Q: What does DFT (LDA) give for rhombohedral Ga4Al3InSb8 (R3m)?
A: The mean atomic volume is 28.7 Å^3/atom.

Q: What does DFT (LDA) give for a two-dimensional (2D) nanosheet of tetragonal tin(IV) fluoride (SnF4) (I4/mmm) (thickness of 3 layers)?
A: The energy of cleavage is 0.52 J m-2.

Q: What does PET-OMat-S (machine-learned potential) give for orthorhombic PtNiAlAs (Pmn2_1)?
A: The enthalpy of formation is -0.48 eV atom⁻¹.

Q: What does vdW-DF-cx give for triclinic Ba4Si3GeO12 (P1) (remark: doubtful: it includes the strain energy of another functional's geometry)?
A: The enthalpy of formation is -2.96 eV atom⁻¹.

Q: What does DFT-PBEsol give for an α-molybdenum disilicide(001) slab (I4/mmm) (15.6 Å thick film)?
A: The mean NN distance is 2.559 Å, the extent of the slab's atomic coordinates along the surface normal is 14.15 Å and the minimum distance between any two atoms is 2.503 Å.

As measured, CaMg2 (P63/mmc) has a volume of 28.62 Å³/atom (diffraction).
Q: What does PET-MAD-S 1.6 (machine-learned potential) give for C14 CaMg2?
A: The mean atomic volume is 28.7 Å^3/atom.

Task: estimate the DFT-PBEsol result for substitutional Al in fcc copper (sublattice concentration 1/27) (remark: doubtful).
Answer: substitution energy -0.84 eV

Task: estimate the DFT-HSE06 result for SbFeO3 (R3c).
Answer: calculated largest spacing between adjacent energy levels near the Fermi level 2.912 eV, calculated occupied-unoccupied gap 2.912 eV and maximum spin magnetic moment on a single atom 4.114 Bohr magnetons

Task: estimate the DFT-PBEsol result for a neutral vacancy on the Sc sublattice in monoclinic ScInAl2N4 (P2/m) (32-atom supercell, referenced to the pure elements).
Answer: energy of formation 8.21 eV

Task: estimate the HSEsol result for Au incorporated on the Pt sublattice in tetragonal rubidium tetrachloroplatinate (Rb2PtCl4) (P4/mmm) (sublattice concentration 1/4).
Answer: calculated occupied-unoccupied gap 1.641 eV, total spin magnetic moment of the cell 1 Bohr magnetons and maximum spin magnetic moment on a single atom 0.432 Bohr magnetons

Task: estimate the LDA (VWN) result for cubic NaLi3I4 (Pm-3m).
Answer: calculated band gap Eg 3.79 eV

Task: estimate the PET-OMat-S (machine-learned potential) result for Zn substituting for Mg in LaMg2Al3 (P6/mmm) (1 in 12).
Answer: substitution energy -0.34 eV

Q: What does r2SCAN+D3(BJ)-ATM give for monoclinic Hf3Zr3Pd2Si8 (Pm)?
A: The electronic DOS in a window of about ±0.4 eV centered on the Fermi energy is 0.361 states/eV per atom.

Q: What does DFT-r2SCAN give for a trigonal GaAl2Sb3(11-20) slab (P3m1) (8.8 Å thick film)?
A: The ionization potential is 4.99 eV.

Task: estimate the DFT-PBEsol result for Sn incorporated on the Zr sublattice in rhombohedral Hf2Zr2CN3 (R-3m) (sublattice concentration 1/8).
Answer: electronic DOS in a window of about ±0.4 eV centered on the Fermi energy 0.292 states/eV per atom

Q: What does EAM (force field) give for orthorhombic TaWMo2 (Cmm2)?
A: The mean atomic volume is 16.2 Å^3/atom.

Q: What does DFT (LDA) give for tetragonal Y2BiO2 (I4/mmm)?
A: The mean atomic volume is 19.0 Å^3/atom.

Q: What does DFT-r2SCAN give for Al incorporated on the Ge sublattice (site 2 of 2) in trigonal GeSi2 (P3m1) (sublattice concentration 1/8) (remark: doubtful)?
A: The total spin magnetic moment of the cell is 0.221 Bohr magnetons and the maximum spin magnetic moment on a single atom is 0.014 Bohr magnetons.

Q: What does DFT-PBE give for Al incorporated on the Cd sublattice in zinc blende cadmium selenide (sublattice concentration 1/16)?
A: The lattice parameter a is 6.196 Å, the average distance from the dopant site to its 4 nearest neighbors is 2.462 Å and the volumetric strain based on volume per atom is -0.281 %.

Q: What does vdW-DF-cx give for an orthorhombic Sc2Pt3Si2(010) slab (Pbam) (13.1 Å thick film)?
A: The work function Φ is 3.48 eV.

Task: estimate the DFT-r2SCAN result for Si3C (Pmn21).
Answer: electronic DOS in a window of about ±0.4 eV centered on the Fermi energy 0.077 states/eV per atom

Experiment gives WMoS4 (alloy, P63/mmc) a band gap of 2.2 eV (1 layer, 300 K, scanning tunnelling spectroscopy).
Q: What does HSE06@PBE give for a two-dimensional (2D) nanosheet of monoclinic WMoS4 (Cm) (1 layer thick)?
A: The calculated band gap Eg is 2.44 eV.

Task: estimate the DFT-PBE result for a neutral vacancy on the C sublattice (site 1 of 2) in monoclinic Si4CGe3 (Pm) (32 atoms per supercell).
Answer: mean outward displacement of first-shell atoms from the defect site -0.244 Å and maximum host-atom displacement 1.580 Å

As measured, the (110) surface of NiAl (Pm-3m) has a work function of 4.81 eV (CsCl structure (B2), (110) face, photoemission low-energy cutoff).
Task: estimate the RPBE result for a B2 nickel monoaluminide(110) slab (Pm-3m) (12.2 Å thick film).
Answer: work function Φ 4.66 eV

Q: What does DFT-PBEsol give for an orthorhombic TiNbMo2(010) slab (Imm2) (4.4 Å thick film)?
A: The calculated band gap Eg is 0.00 eV.

Experiment gives Ge2SSe (alloy, Pnma) an ionisation energy of 5.6 eV (XPS).
Task: estimate the r2SCAN+rVV10 result for a sheet of Ge2SSe (P21/m) (1 layer).
Answer: ionization potential 4.76 eV

In experiments on Sn (I41/amd), the mean surface energy is 0.68 J/m² (solid at melting point).
Task: estimate the DFT-PBE result for a β-tin(100) slab (I4_1/amd) (8.9 Å thick film).
Answer: specific surface energy 0.39 J m-2

Task: estimate the WC result for a slab cut parallel to the (001) plane of SrSnP (ca. 9 Å thick, in the ordered crystal's own setting, outermost Sn sites occupied by Si).
Answer: electronic DOS in a window of about ±0.2 eV centered on the Fermi energy 0.540 states/eV per atom

Q: What does PBE+D3(BJ) give for a two-dimensional (2D) nanosheet of tetragonal Li4OI2 (I4/mmm) (thickness of 3 layers)?
A: The energy of cleavage is 0.41 J m-2.

Q: What does DFT-r2SCAN give for a neutral vacancy on the Cu sublattice in monoclinic CuAl3 (C2/m) (48 atoms per supercell)?
A: The mean outward displacement of first-shell atoms from the defect site is -0.001 Å and the maximum host-atom displacement is 0.046 Å.

Task: estimate the DFT-PBE result for monoclinic KLaAl8 (C2/m).
Answer: lattice parameter a 12.19 Å, cell parameter along the b axis 4.431 Å, unit-cell edge length c 8.866 Å, mass per unit volume 2.947 g/cm^3, mean NN distance 2.787 Å and β (conventional cell) 112.0 °

Q: What does DFT-PBEsol give for Hg incorporated on the In sublattice in CuPt-ordered InAlP2 (sublattice concentration 1/7)?
A: The substitution energy is 1.39 eV.